Formula; Space group; Case; Functional; Remark; Volume [Å³ per atom]; expt.
Ti8Pd; I4/mmm; -; PET-MAD-S 1.6 (machine-learned potential); -; 16.8; -
MoVC2; P6_3/mmc; -; PET-OMat-S (machine-learned potential); -; 9.9; -
LaTiN2; P4/mmm; -; r2SCAN+SOC; -; 14.5; -
TlBiSTe; R3m; -; HSE06; -; 31.5; -
TiPdRhGa; I-4m2; -; PET-OMAD-S (machine-learned potential); -; 14.2; -
PtAgCu; I4mm; -; PET-OMAD-S (machine-learned potential); -; 14.3; -
ditungsten nitride; P6_3/mmc; +4.5% biaxial strain in the (10-10) plane; r2SCAN+SOC; -; 12.7; -
γ-titanium aluminide; P4/mmm; -; LDA; -; 15.2; -
CuCdAlTe3; Cm; -; LDA; -; 28.4; -
HfThSi2O8; I-4m2; -; MS1; -; 12.1; -
Sn2GeSi5; P3m1; -; HISS+SOC; -; 23.5; -
La2RhSe; R-3m; -; r²SCAN; -; 27.8; -
Ba2YPdO6; Fm-3m; -; r²SCAN; -; 14.5; -
Li2MgHgN2; R3m; -; LDA; -; 11.3; -
CaGe3S4; Pm; -2.4% biaxial strain in the (010) plane; r2SCAN+rVV10; doubtful: this method may have relaxed the cell to another structure than the given one; 20.0; -
Cd2GeSiAs4; I-4; -; PET-OMAD-S (machine-learned potential); -; 24.4; -
Cd3Hg3Se5Te; P3m1; -1% biaxial strain in the (10-10) plane; HISS; -; 29.3; -
Sr3Ag2Cu2P4; P-3m1; -; PET-OMat-S (machine-learned potential); -; 21.9; -
LaYCu2O4; P-3m1; -; LDA; -; 16.0; -
AgHg2InS4; I-42m; +3% uniaxial strain along [001]; LDA; -; 24.1; -
CdHgZn2Se4; P3m1; -; HSE06; -; 26.1; -
Si4GeSn3; R3; -; rMS-RPBEl; -; 23.1; -
CdHBr; P1; -; r²SCAN; -; 27.9; -
MgHgZn2Te2Se2; C2; -; HSE06; -; 28.4; -
ScRhZn2; I4/mmm; -; PBEsol; -; 14.9; -
ceria (cerium(IV) oxide); -; -; LDA; -; 12.9; volume = 13.19 Å³/atom (295 K, diffraction)
ZrCrN; P4/nmm; -; PBEsol; -; 11.9; -
FrCdCl3; Pm-3m; -; PBEsol; -; 28.6; -
Ga2GeSe; I-42d; at 2 GPa; r²SCAN; -; 23.0; -
barium trisulfide; Aea2; -; PBEsol+D3(BJ); -; 25.6; BaS3 (P21212): volume = 24.16 Å³/atom (diffraction)
VPd2Ag; P4/mmm; -; PBEsol; -; 14.6; -
Ge7C; Amm2; +1.6% biaxial strain in the (001) plane; r2SCAN+D3(BJ); -; 20.2; -